{"formula": "Li3N", "sg": "P63/m", "experiment": "Li3N (P6/mmm): volume = 11.36 Å³/atom (diffraction)", "xc": "r2SCAN", "V/N [Å3/atom]": 10.3}
{"formula": "ThCoGe", "sg": "P63/mmc", "xc": "r2SCAN", "V/N [Å3/atom]": 19.9}
{"formula": "CuMgTe3Zn", "sg": "C2/m", "xc": "r²SCAN+rVV10", "V/N [Å3/atom]": 28.4}
{"formula": "PdTe2", "sg": "P-3m1", "case": "treated as non-magnetic", "experiment": "PdTe2 (P-3m1): volume = 23.90 Å³/atom (113 K, diffraction)", "xc": "r²SCAN+rVV10", "V/N [Å3/atom]": 24.5}
{"formula": "Cu2ZnSnS4", "sg": "I-4", "experiment": "volume = 20.02 Å³/atom (293 K, diffraction)", "xc": "HSE06", "V/N [Å3/atom]": 20.2}
{"formula": "CsGe2NiPt", "sg": "C2", "xc": "r2SCAN", "V/N [Å3/atom]": 25.7}
{"formula": "Cr4LiN5", "sg": "P-1", "xc": "r2SCAN", "V/N [Å3/atom]": 8.6}
{"formula": "Cu24Ge7Se", "sg": "Imm2", "xc": "r2SCAN", "V/N [Å3/atom]": 12.5}
{"formula": "CLaN2O2Y", "sg": "P21/c", "xc": "r²SCAN+rVV10", "V/N [Å3/atom]": 13.7}
{"formula": "FeHfTe", "sg": "F-43m", "xc": "r²SCAN+rVV10", "V/N [Å3/atom]": 18.0}
{"formula": "BaLaPd4Ra2", "sg": "P21/m", "xc": "r2SCAN", "V/N [Å3/atom]": 30.6}
{"formula": "Bi4CsNaTa26", "sg": "P4mm", "xc": "r²SCAN+rVV10", "V/N [Å3/atom]": 20.5}